Simulation summary

## hexagonal Ta4SnC2As in P-6m2, No. 187
HSE12s results
calculated band gap: 0.00 eV

## MnP-type PdSi in Pnma, +2.25% uniaxial strain along [010], other dimensions held
r2SCAN results
calculated band gap: 0.00 eV
measured: unstrained PdSi (B31, Pnma): band gap = 0 eV (a metal, no gap)

## CaLaLiIn in P-43m
HSE06 results
calculated band gap: 0.00 eV

## Na2Sn2O5 in C2/m
HSE06 results
calculated band gap: 2.74 eV

## rhombohedral Na4SnP2 in R-3m, No. 166
HSE12 results
calculated band gap: 0.00 eV

## LiNbO3-type ZnGeO3 in R3c, No. 161
r2SCAN results
calculated band gap: 2.38 eV

## orthorhombic Ir3PdNi4 in Pmm2, No. 25
HSE06 results
calculated band gap: 0.00 eV

## monoclinic Cd2Hg3Se2TeS2 in Pm, No. 6, at 4.5 GPa
PBEsol results
calculated band gap: 0.00 eV

## orthorhombic ordered NbW0.5Mo2.5 in Imm2, No. 44
LDA results
calculated band gap: 0.00 eV

## Ag4CuAuNb2Te8 in I-4m2, at 4.5 GPa
HSE06 results
calculated band gap: 1.53 eV

## SnGeSSe in Pm
rev-vdW-DF2 results
calculated band gap: 0.56 eV

## trigonal Ga3AlSe2S2 in P3m1, No. 156, +1.2% uniaxial strain along [1-100]
r2SCAN+D3(BJ) results
calculated band gap: 1.53 eV

## tetragonal CdCoO2 in P4/mmm, No. 123
HSE06 results
remark: doubtful
calculated band gap: 1.13 eV

## hexagonal CaYSe2 in P63/mmc, No. 194
r2SCAN results
calculated band gap: 0.00 eV

## InGa7Te2Se6 in P3m1
HSE06+D3(BJ) results
calculated band gap: 0.76 eV

## trigonal NbW3Se5Te3 in P3m1, No. 156, -3% uniaxial strain along [0001]
optB88-vdW results
calculated band gap: 0.00 eV

## hexagonal GeSb4Te7, +4.5% shear strain between [11-20] and [1-100]
B1WC results
remark: doubtful
calculated band gap: 0.59 eV
measured: GeSb4Te7 (amorphous): optical gap = 0.5 eV (film, optical transmission)

## triclinic Ag2SnSiTe4 in P1, No. 1
r2SCANh results
calculated band gap: 0.52 eV

## trigonal Ga2Zn2O5 in P-3m1, No. 164
rev-vdW-DF2 results
calculated band gap: 1.70 eV

## trüstedtite (Ni3Se4), +0.5% biaxial strain in the (001) plane
PBEsol+DMFT results
calculated band gap: 0.00 eV
measured: unstrained Ni3Se4 (C2/m): band gap = 0 eV (metallic, no gap)

## monoclinic Cd2Hg3ZnS6 in Cm, No. 8
rVV10 results
remark: doubtful: the gap is so narrow that the bands may be crossed or inverted
calculated band gap: 0.10 eV

## Hg2SeTe in P3m1
r2SCAN50 results
calculated band gap: 1.54 eV

## Ru2CuAl in P4/mmm
HSE12s results
calculated band gap: 0.00 eV

## triclinic C12H12Cl4AuN2 in P-1, No. 2, at 1 GPa
HSE06+D3(BJ) results
calculated band gap: 0.00 eV

## cubic Laves phase UIr2
PBEsol+D3(BJ) results
calculated band gap: 0.00 eV
measured: band gap = 0 eV (a metal, no gap)

## HfTi3Ge2 in P-3m1
rev-vdW-DF2 results
calculated band gap: 0.00 eV

## trigonal Ga4Al4Te3SeS4 in P3m1, No. 156, -4.5% uniaxial strain along [11-20], other dimensions held
HSE06+D3 results
calculated band gap: 1.01 eV

## orthorhombic SrAg3 in Pnma, No. 62
HSE06 results
calculated band gap: 0.00 eV

## NbSnS2Se2 in C2/m, +4.5% shear strain between [010] and [001]
r2SCAN-L results
calculated band gap: 0.00 eV

## fcc Zr
HSE06 results
calculated band gap: 0.00 eV
measured: Zr (phase not stated): band gap = 0 eV (a metal, no gap)

## Ni3Ge4 in C2/m
PBEsol results
calculated band gap: 0.00 eV

## monoclinic TiMo2S8 in C2/m, No. 12
r2SCAN-L results
calculated band gap: 0.00 eV